{"formula": "SrFe12O19", "sg": "P63/mmc", "xc": "HSE", "theoretical smallest valence-to-conduction band separation at the same k-point [eV]": 3.10, "expt.": "smallest direct gap 1.7 eV"}
{"formula": "orthorhombic lanthanum rhodate", "xc": "HSE", "theoretical smallest valence-to-conduction band separation at the same k-point [eV]": 2.17, "expt.": "band gap 1.35 eV"}
{"formula": "Ba4B11O20F", "sg": "Cmc21", "case": "on the r2SCAN structure", "xc": "r2SCANh", "theoretical smallest valence-to-conduction band separation at the same k-point [eV]": 6.44}
{"formula": "BaAg₂SnS₄", "sg": "I222", "case": "with r2SCAN cell and atomic positions", "xc": "B3LYP", "theoretical smallest valence-to-conduction band separation at the same k-point [eV]": 2.32}
{"formula": "alpha-magnesium hydride", "case": "with r2SCAN cell and atomic positions", "xc": "HISS", "theoretical smallest valence-to-conduction band separation at the same k-point [eV]": 6.48}
{"formula": "chalcopyrite copper gallium disulfide", "sg": "I4̄2d", "case": "with r2SCAN cell and atomic positions", "xc": "r2SCAN0", "theoretical smallest valence-to-conduction band separation at the same k-point [eV]": 3.10, "expt.": "band gap 2.53 eV"}
{"formula": "Cs2AgSbCl6 double perovskite", "sg": "Fm-3m", "case": "on the r2SCAN+rVV10 structure", "xc": "LC-ωPBE", "theoretical smallest valence-to-conduction band separation at the same k-point [eV]": 7.86}
{"formula": "tetragonal thallium monoselenide", "sg": "I4/mcm", "case": "lattice parameters and atomic positions from r2SCAN+rVV10", "xc": "mTASK", "theoretical smallest valence-to-conduction band separation at the same k-point [eV]": 1.40, "expt.": "smallest direct gap 0.99 eV (in the basal plane, polarised optical measurement)"}
{"formula": "ferroelectric sodium nitrite", "xc": "HSE06+D3", "theoretical smallest valence-to-conduction band separation at the same k-point [eV]": 4.64, "expt.": "optical gap 3.14 eV (293 K)"}
{"formula": "indium(I) iodide", "sg": "Cmcm", "case": "lattice parameters and atomic positions from r2SCAN+rVV10", "xc": "an optimally tuned hybrid with spin-orbit coupling", "theoretical smallest valence-to-conduction band separation at the same k-point [eV]": 1.72}
{"formula": "AsI3", "sg": "R-3", "xc": "HSEsol", "theoretical smallest valence-to-conduction band separation at the same k-point [eV]": 2.97}
{"formula": "α-tin monoselenide", "sg": "Pnma", "xc": "GGA-PBEsol", "theoretical smallest valence-to-conduction band separation at the same k-point [eV]": 0.47, "expt.": "smallest direct gap 1.05 eV (orthorhombic layered Pmcn, 300 K, polarised white-light reflection/transmission)"}
{"formula": "AuI", "sg": "P42/ncm", "xc": "revPBE+D3", "theoretical smallest valence-to-conduction band separation at the same k-point [eV]": 1.66}
{"formula": "chiolite (Na₅Al₃F₁₄)", "xc": "HSE06+D3", "theoretical smallest valence-to-conduction band separation at the same k-point [eV]": 9.28}
{"formula": "olivine magnesium orthosilicate", "case": "with r2SCAN cell and atomic positions", "xc": "QSGW", "theoretical smallest valence-to-conduction band separation at the same k-point [eV]": 9.97, "expt.": "optical gap 7.5 eV (forsterite, single crystal, onset of absorption, possibly excitonic, band gap may be higher, optical transmission)"}
{"formula": "TbVO4", "sg": "I41/amd", "xc": "r2SCAN+D3", "remark": "4f levels left out", "theoretical smallest valence-to-conduction band separation at the same k-point [eV]": 3.35}